Q: What does LDA give for trigonal NiCo2Si6 (10-10) (space group P-3m1) (9.7 Å thick layer)?
A: The work function is 5.19 eV.

Task: estimate the PBE+D3(BJ) result for InGaSe2 (space group P63mc).
Answer: lowest optical phonon at the zone centre (negative if imaginary) 18.91 cm⁻¹

Q: What does rev-vdW-DF2 give for a 2D sheet of 3R-MoTe2 (3 ML) (remark: doubtful)?
A: The electron affinity is 4.06 eV.
Measurements on MoTe2 (P63/mmc) find an electron affinity of 4.14 eV (film, 5.6 nm, UPS valence edge combined with the Tauc gap).

Task: estimate the r2SCAN result for orthorhombic Ag2GeO3 (100) (space group Pmmn) (7.6 Å thick layer).
Answer: surface energy 0.74 J/m2

Task: estimate the r2SCAN result for Zn substituting for Al in LaYAlGaO6 (space group R3) (1 in 4).
Answer: computed widest gap near the Fermi level 4.764 eV and computed gap between filled and empty levels 0.000 eV

Q: What does LDA give for monoclinic Co4Ru3 (100) (space group C2/m) (4.1 Å thick layer)?
A: The mean distance to the nearest neighbour is 2.351 Å, the distance between the film's outermost nuclei is 3.160 Å and the shortest distance between two atoms is 2.333 Å.

Q: What does PBEsol give for rutile-type SiO2 (001) (6.7 Å thick layer)?
A: The ionization energy is 6.93 eV.
Experiment gives SiO2 (amorphous) an ionisation energy of 9.4 eV.

Task: estimate the HSE06@PBE result for a 2D sheet of trigonal HfSSe (space group P3m1) (2 ML).
Answer: electron affinity 4.69 eV

Q: What does PBE give for rutile-type IrO2 (100) (4.5 Å thick layer)?
A: The density of states within about 0.2 eV of the Fermi level is 0.927 states/eV per atom.

Q: What does PET-OMat-S (machine-learned potential) give for LuLa (space group P-6m2) (remark: without LO-TO splitting)?
A: The top optical phonon is 74 cm-1.

Q: What does r2SCAN+D3(BJ) give for a 2D sheet of monoclinic WSeTe (space group Pm) (1 ML)?
A: The cleavage energy is 0.43 J/m2.

Q: What does PBEsol give for monoclinic ordered Ga0.875Al0.125P0.375As0.625 (space group Pm)?
A: The lattice constant a is 6.831 Å, the lattice constant b is 3.946 Å, the lattice constant c is 13.08 Å and the β of the conventional cell is 100.1 °.

Q: What does rev-vdW-DF2 give for a neutral nitrogen vacancy defect (next to 3 Nb and 3 Ti) in trigonal MoNbTi2N4 (space group P-3m1) (periodic cell with 32 atoms)?
A: The density of states within about 0.4 eV of the Fermi level is 0.593 states/eV per atom.

Task: estimate the r2SCAN result for V substituting for Sn (site 2 of 3) in HfSn3O8 (space group Pmmm) (1 in 6).
Answer: computed widest gap near the Fermi level 0.826 eV and computed gap between filled and empty levels 0.826 eV

Q: What does PET-OMAD-S (machine-learned potential) give for hexagonal NbSe2 (space group P63/mmc) (remark: doubtful: it includes the strain energy of another functional's geometry)?
A: The energy of formation is -0.89 eV/atom.

Task: estimate the LDA result for MnP-type NiSi (001) (5.6 Å thick layer).
Answer: work function 4.39 eV
Measurements on NiSi (Pnma) find a work function of 4.7 eV.

Task: estimate the WC result for trigonal Te (10-11) (19.2 Å thick layer) (remark: doubtful: it includes the strain energy of another functional's geometry).
Answer: surface energy 0.30 J/m2

Q: What does r2SCAN+D3(BJ) give for a 2D sheet of berndtite (SnS2) (space group P-3m1) (4 ML)?
A: The computed smallest direct gap is 2.030 eV.
In experiments on bulk SnS2 (CdI2 type (C6), P-3m1), the smallest direct gap is 2.88 eV (direct transition, optical absorption).

Q: What does SevenNet-0 (machine-learned potential) give for orthorhombic ordered Hf0.2Ti0.8N (001) (space group Immm) (22.9 Å thick layer)?
A: The surface energy is 2.45 J/m2.

Task: estimate the HSE06 result for monoclinic SnGeSi (010) (space group Cm) (film thickness: 8.4 Å, termination: H).
Answer: computed smallest direct gap 1.847 eV

Q: What does PBEsol give for a substitutional nitrogen impurity at the oxygen site (next to 3 Mg and 3 Zn) in trigonal ZnMg2O3 (space group P-3m1) (+3% (0001) biaxial strain ({111} of the parent cubic lattice), 1 out of 12 replaced) (remark: doubtful)?
A: The largest spin moment on one atom is 0.433 μB.

Q: What does PBE give for a sheet of TaNbW2S8?
A: The work function is 5.93 eV.

Task: estimate the PBE+D3(BJ) result for wurtzite AlN (10-10) (space group P63mc) (8.1 Å thick layer) (remark: doubtful: it includes the strain energy of another functional's geometry).
Answer: surface energy 2.50 J/m2

Task: estimate the PBE+D3 result for a neutral oxygen vacancy defect in wurtzite ZnO (space group P63mc) (36-atom cell, Zn-rich growth conditions).
Answer: defect formation energy 1.12 eV